Within r2SCAN+rVV10, SrCaPdO3 (space group Imm2, No. 44) is found to have a volume of 13.9 Å³ per atom.

Within r2SCAN, B2 PdBe (space group Pm-3m) is found to have a volume of 11.1 Å³ per atom. In experiments on it, the volume is 11.13 Å³/atom (diffraction).

Within r2SCAN+rVV10, Hg2GeO4 (space group I41/a, No. 88) is found to have a volume of 14.5 Å³ per atom. When Hg2GeO4 (Fddd) is measured, the volume is 14.35 Å³/atom (diffraction).

Within r2SCAN, KLaTiO4 (space group P4/nmm, No. 129) is found to have a volume of 14.2 Å³ per atom. In experiments on it, the volume is 14.20 Å³/atom (298 K, diffraction).

ThOI2 (space group R3m) was studied in r2SCAN+rVV10, where its volume equals 28.8 Å³ per atom.

Within r2SCAN, RbNaO2 (space group P63/mmc) is found to have a volume of 16.7 Å³ per atom.

Within r2SCAN, Ni9Si4B2 (space group I-42m, No. 121) is found to have a volume of 10.1 Å³ per atom.

BaYAu2Ge2 (space group P-6m2) was studied in PBE, where its volume equals 24.7 Å³ per atom.

Within r2SCAN, CaTc4Al8 (space group I4/mmm, No. 139) is found to have a volume of 16.2 Å³ per atom.

RbLiZnO2 (space group I-4m2) was studied in r2SCAN, where its volume equals 14.0 Å³ per atom.

Within r2SCAN+rVV10, NaCl-type ThS is found to have a volume of 23.2 Å³ per atom. In the lab, it shows a volume of 22.93 Å³/atom (diffraction).

tetragonal ThAs2 was studied in r2SCAN, where its volume equals 24.2 Å³ per atom. Experiment gives it a volume of 23.86 Å³/atom (diffraction).

Within PBEsol, SmThNF4 (space group R-3m) is found to have a volume of 13.5 Å³ per atom.

CuGeI3 (space group P-3m1, No. 164) was studied in r2SCAN+rVV10, where its volume equals 31.7 Å³ per atom.

TmAgSe2 (space group P212121) was studied in r2SCAN, where its volume equals 24.1 Å³ per atom.

Nd2CuAgPb2 (space group P3m1, No. 156) was studied in PBEsol, where its volume equals 24.3 Å³ per atom.

Within r2SCAN, LaZrN2 (space group I41/amd, No. 141) is found to have a volume of 15.0 Å³ per atom.

Within vdW-DF3-opt2, RbAs4O6Br (space group P6/mmm, No. 191) is found to have a volume of 18.4 Å³ per atom.

PtNbS2 (space group P-6m2, No. 187) was studied in PBE, where its volume equals 17.6 Å³ per atom.

AcPtSi (space group I41md, No. 109) was studied in r2SCAN, where its volume equals 23.8 Å³ per atom.

Pt2Ga (space group Fm-3m) was studied in PBE, where its volume equals 16.9 Å³ per atom. Measurements on Pt2Ga (Pmma) find a volume of 14.67 Å³/atom (diffraction).

LiSnP3O9 (space group P-1, No. 2) was studied in r2SCAN, where its volume equals 12.7 Å³ per atom.

Within PBE, Ba2La4Rh11 (space group P-3m1, No. 164) is found to have a volume of 20.9 Å³ per atom.

CsIF6 (space group R-3, No. 148) was studied in vdW-DF-cx, where its volume equals 19.8 Å³ per atom.